DFT results

| Compound | Space group | System | measured | Functional | Remark | Result |
|---|---|---|---|---|---|---|
| trigonal magnesium orthogermanate | P-3m1 | under biaxial strain of +1% in the (0001) plane | unstrained Mg2GeO4 (Fd-3m): highest zone-centre phonon 777 cm⁻¹ (powder, Raman) | PBE | without LO-TO splitting | highest phonon wavenumber at q = 0 (without LO–TO splitting) 745 cm⁻¹ |
| monoclinic In5GaP6 | Pm | under uniaxial strain of -3% in the [010] direction | - | HSE06@PBE | - | calculated band gap E_g 1.42 eV |